Compound & Space group & Case & Theory & Remark & Result & experiment \\
\hline
WVS2Te2 & P3m1 & on the lattice of WMoS2Te2 & r2SCAN+rVV10 & - & total magnetic moment per atom 0.2 μB per atom & - \\
hexagonal LaCl3 & - & - & DFT (PBE) & - & volume 27 Å³/atom & - \\
trigonal Te & - & P = 1 GPa & PET-OMat-S+D3(BJ) (machine-learned potential) & - & volume 32 Å³/atom & Te (P3121) at ambient pressure: volume = 34.00 Å³/atom (diffraction) \\
TaPb2LaO6 & Pmm2, No. 25 & - & SevenNet-l3i5 (machine-learned potential) & - & volume 18 Å³/atom & - \\
Si2CGe & P3m1, No. 156 & - & DFT (PBEsol) & - & frequency of the lowest Γ-point optical mode (negative values denote imaginary frequencies) 102.8 cm⁻¹ & - \\
AlCaLiP2 & Pmmm, No. 47 & - & DFT (PBE) & - & a-axis lattice constant 3.817 Å; unit-cell edge length b 5.011 Å; c 6.256 Å; density 1.887 g/cc; mean distance to the closest neighbouring atom 2.560 Å; shortest Al nearest-neighbour distance 2.449 Å & - \\
zinc blende InN & - & -1.6% equibiaxial strain in (001) & GFN1-xTB (tight binding) & without LO-TO splitting & highest phonon wavenumber at q = 0 (without LO–TO splitting) 432 cm⁻¹ & InN (F-43m): highest zone-centre phonon = 457 cm⁻¹ (film, Raman scattering) \\
Zr3Hf2C5 & R-3m, No. 166 & +0.5% equibiaxial strain in (10-10) & PET-OMat-S (machine-learned potential) & - & elastic strain energy 0.995 meV/atom; mean in-plane stress (negative in compression) 2.422 GPa & - \\